Simulation summary

| formula | symmetry | system | measured | theory | theoretical electronic band gap [eV] |
|---|---|---|---|---|---|
| ordered Hg<sub>0.25</sub>Zn<sub>0.75</sub>S | Pm | +3% (010) biaxial strain, out-of-plane dimension fixed | - | HSE06@PBE | 1.9 |
| LaVO<sub>3</sub> | Pm-3m | at the lattice parameters of NdVO<sub>3</sub> | unstrained LaVO3 (Pnma): band gap = 1.1 eV (optical spectroscopy) | DFT-HSE06 | 0.0 |
| Mo<sub>2</sub>Ag<sub>2</sub>Cu | I4mm | shear strain of +6.75% between the [100] and [001] directions | - | DFT-r2SCAN | 0.0 |
| Bi2As4SeTe8 | Cm | on the lattice of Bi2Sb4SeTe8 | - | PBE+D3(BJ) | 0.3 |
| InSe | - | sheet, +1.2% biaxial strain in its plane | - | DFT-HSE06 | 2.0 |
| Li<sub>2</sub>TeO<sub>3</sub> | Cc | +1% isotropic strain within the (100) plane | - | PBE0@PBE | 4.5 |
| α-CsCl | - | -0.5% isotropic strain within the (111) plane | unstrained CsCl (Pm-3m): band gap = 8.3 eV | PBE0@PBE | 7.4 |
| TiTa<sub>2</sub>NbC<sub>4</sub> | Cm | -1.5% isotropic strain within the (010) plane | - | DFT-PBE | 0.0 |
| Mg3ZnO4 | R-3m | -0.75% biaxial strain in the (10-10) plane | - | optB88-vdW | 3.3 |
| Pb<sub>3</sub>Ge<sub>5</sub> | Cm | at the lattice parameters of Sn<sub>3</sub>Ge<sub>5</sub> | - | DFT-PBEsol | 0.0 |
| GaP | P6<sub>3</sub>mc | at p = 10 GPa | GaP (wurtzite, P63mc): band gap = 2.13 eV (nanostructure, 4 K) | PBE0@PBE | 2.7 |
| ordered Ga<sub>0.25</sub>In<sub>0.75</sub>Sb | Amm2 | - | - | DFT-r2SCAN | 0.0 |
| B2NP | P3m1 | +2% biaxial strain in the (11-20) plane, other dimensions held | - | GW (G₀W₀@PBE) | 1.3 |
| WS<sub>2</sub> | P6<sub>3</sub>/mmc | - | band gap = 1.35 eV (indirect) | DFT-PBE | 0.9 |
| ordered Ga<sub>0.25</sub>Al<sub>0.75</sub>As | Amm2 | - | Ga0.25Al0.75As (alloy, F-43m): band gap = 2.0 eV (300 K, indirect, Schottky barrier photoresponse) | HSE03 | 1.8 |
| Li<sub>3</sub>PAs<sub>2</sub>Cl<sub>2</sub> | Fmm2 | at p = 3 GPa | - | DFT-PBEsol | 0.0 |